Calculated properties

## cubic Na2S(110) surface, d_slab = 7.0 Å
HSE06@PBE results
electron affinity: 2.3 eV

## ordered Al0.25Ga0.75As(010) surface (space group Cm, no. 8), d_slab = 4.0 Å
DFT-PBEsol results
remark: doubtful: it includes the strain energy of another functional's geometry
surface energy: 0.6 J/m²

## SnGe3S2Se6, nanosheet
PET-MAD-S 1.6 (machine-learned potential) results
energy of mixing from Sn2SSe3 and Ge2SSe3 as such sheets: 17.44 meV/atom

## ordered In0.5Al0.5P(100) surface (space group Pmn21, no. 31), d_slab = 6.0 Å
HSE06@PBE results
calculated smallest direct gap: 2.161 eV
experimental value: In0.5Al0.5P (alloy, F-43m): smallest direct gap 2.69 eV (film, 5 K)

## HfOS (space group P213), (001) surface, 8.4 Å film
DFT-PBEsol results
ionization potential: 5.1 eV

## Zn3SiSe (space group P3m1), sheet, 3 layers
r²SCAN+D3(BJ) results
calculated band gap: 0.0 eV

## fcc Cu(110) surface, d_slab = 7.5 Å
DFT (LDA) results
remark: doubtful: it includes the strain energy of another functional's geometry
surface energy: 2.1 J/m²
experimental value: Cu (Fm-3m): mean surface energy 1.7 J/m² (approximate, solid-vapour)

## beta-Ge3N4
DFT-PBEsol results
volume: 12 Å³ per atom

## ordered Hf0.5Zr0.5Se2 (space group C2/m, no. 12)
GLLB-SC results
remark: doubtful
mean electron mass: 0.47 electron masses

## GaNO4 (space group I-4), (100) surface, 4.5 Å film
DFT (LDA) results
calculated band gap: 3.2 eV

## AgGaNBr(11-20) surface (space group R3m, no. 160), d_slab = 8.3 Å
DFT-PBEsol results
surface energy: 0.4 J/m²

## PtPdSi2 (space group Pmc21)
PET-OMAD-S (machine-learned potential) results
volume: 15 Å³ per atom

## Nb3Sn(111) surface (space group Pm-3m, no. 221), d_slab = 7.2 Å
DFT-PBEsol results
mean distance to the nearest neighbour: 2.864 Å
distance between the film's outermost nuclei: 5.455 Å
shortest distance between two atoms: 2.837 Å

## MnB2 (space group P6/mmm, no. 191)
DFT-PBEsol results
density of states within about 0.4 eV of the Fermi level: 0.259 states/eV per atom
largest spin moment on one atom: 2.121 μB
experimental value: ordered moment 2.6 μB (for Mn, 77 K)

## V5B2Si (space group I4/mcm)
PET-OMAD-S (machine-learned potential) results
volume: 11 Å³ per atom
experimental value: volume 11.38 Å³/atom (diffraction)

## beta-Ga2O3(100) surface (space group C2/m, no. 12), d_slab = 6.0 Å
DFT-PBEsol results
ionization potential: 7.1 eV